DFT results

Calculations on Cs2PdCl4 in P4/mmm with MS2 yield a calculated widest gap near the Fermi level of 2.262 eV and a calculated gap between filled and empty levels of 2.262 eV.
With HSE06+D3(BJ), we obtain for monoclinic As2Se3 a calculated widest gap near the Fermi level of 2.041 eV and a calculated gap between filled and empty levels of 2.041 eV. In experiments on it, the band gap is 1.8 eV.
Calculations on V_As^0 (next to 4 Ga) in InGa3P2As2 in Pmm2 (32 atoms per supercell) with DD-r²SCANH yield a calculated widest gap near the Fermi level of 0.413 eV and a calculated gap between filled and empty levels of 0.000 eV.
Calculations on Sr_Ca in reznitskyite (CaMgVO4F) (1/4 substitution) with hybrid DFT (HSE06) yield a calculated widest gap near the Fermi level of 5.611 eV and a calculated gap between filled and empty levels of 5.611 eV.
Calculations on Cd substituting for V in LaVO4 in P21/c (1 in 4) with hybrid DFT (HSE06) yield a calculated widest gap near the Fermi level of 2.414 eV, a calculated gap between filled and empty levels of 2.414 eV, a net spin moment of the cell of 3 μB and a largest spin moment on one atom of 1.102 μB. Experiment gives LaVO4 (P21/c) an optical gap of 3.4 eV (roughly, from a Tauc plot that assumes an indirect gap, at room temperature, by diffuse reflectance, on a polycrystal).
With DFT (LDA), we obtain for SnSi3C2Ge2 in C2 a calculated widest gap near the Fermi level of 0.270 eV and a calculated gap between filled and empty levels of 0.270 eV.
With hybrid DFT (HSE06), we obtain for Re_Ge in thortveitite-type Sc2Ge2O7 (1/6 substitution) a calculated widest gap near the Fermi level of 3.144 eV, a calculated gap between filled and empty levels of 2.128 eV and a net spin moment of the cell of 1 μB.
Calculations on Ba2AlTaO6 in R-3m with hybrid DFT (HSE06) yield a calculated widest gap near the Fermi level of 4.855 eV and a calculated gap between filled and empty levels of 4.855 eV.
Calculations on 3R-LaCuO2 with hybrid DFT (HSE06) yield a calculated widest gap near the Fermi level of 3.988 eV and a calculated gap between filled and empty levels of 3.988 eV.
Calculations on a neutral In-on-Mg antisite in MgIn2GeO6 in R3 (40-atom cell) with hybrid DFT (HSE06) yield a calculated widest gap near the Fermi level of 3.355 eV and a calculated gap between filled and empty levels of 0.000 eV.
Calculations on S_Sn^0 (site 3 of 3) in Sn3GeSSe7 in P3m1 (48 atoms per supercell) with HSE06+D3(BJ) yield a calculated widest gap near the Fermi level of 0.797 eV and a calculated gap between filled and empty levels of 0.797 eV.
With DFT (PBEsol), we obtain for a neutral Rb vacancy in Rb2MgCdF6 in Fm-3m (30-atom cell) a calculated widest gap near the Fermi level of 5.097 eV and a calculated gap between filled and empty levels of 0.000 eV.
With optPBE-vdW, we obtain for Ba2HgO2Br2 in C2/m a calculated widest gap near the Fermi level of 3.510 eV and a calculated gap between filled and empty levels of 3.510 eV.
With hybrid DFT (HSE06), we obtain for Zr substituting for Cu in delafossite CuGaO2 in R-3m (7.69% Zr) a calculated widest gap near the Fermi level of 1.188 eV, a calculated gap between filled and empty levels of 0.337 eV and a net spin moment of the cell of 3 μB. Experiment gives undoped CuGaO2 (R-3m) a band gap of 2.55 eV (powder, optical absorption).
With DFT (PBEsol), we obtain for Li_i^0 in InGa2AlAs4 in I-42m (32 atoms per supercell) a calculated widest gap near the Fermi level of 0.497 eV and a calculated gap between filled and empty levels of 0.000 eV.
With DFT (PBEsol), we obtain for Cl_F (3-fold site) in Rb3LuF6 in C2/m (1/18 substitution) a calculated widest gap near the Fermi level of 5.321 eV and a calculated gap between filled and empty levels of 5.321 eV.